Calculated properties

According to HSE, BaMgLa2O5 [Immm] has a computed bandgap of 4.05 eV. At the HSE03 level, Hf2TiSiO8 [Cmm2] shows a computed bandgap of 3.45 eV. According to HSE, MgZnO₂ [P3m1, #156] (+3% uniaxial strain along [11-20]) has a computed bandgap of 3.44 eV. In experiments on Mg0.5Zn0.5O (alloy), the band gap is 4.5 eV (film, metastable solid solution). According to HSE06+D3(BJ), TaSn3S5Te3 [P3m1] has a computed bandgap of 0.00 eV. At the HISS level, Cr₂TaNbC₄ [Imma, #74] (Imma order with 46% unlike pairs) shows a computed bandgap of 0.00 eV. According to TPSSh, In₂Al₃As₃Sb₂ [Imm2, #44] has a computed bandgap of 0.99 eV. According to AK13, CaP2GeO6 [R-3] (on the lattice of CaB2GeO6) (remark: doubtful: the cells may be in different spin or electronic states, so their differences needn't come from the stated change) has a computed bandgap of 4.34 eV. According to DD-r2SCANH, GaAl7Sb2As6 [Pm] has a computed bandgap of 1.56 eV. According to evGW@r2SCAN, Ba₃In₂As₂P₂ [Cm, #8] (+0.75% biaxial strain in the (001) plane) has a computed bandgap of 0.81 eV. At the HSE level, AlSe₂ [P1, #1] (on the lattice of GaSe2) shows a computed bandgap of 2.04 eV. According to M06-SX, In4Te3 [Pnnm] has a computed bandgap of 0.69 eV. As measured, it has a band gap of 0.46 eV. According to HSE06+D3(BJ), C₇H₆BrN₃O₄S₂ [P1, #1] has a computed bandgap of 4.47 eV.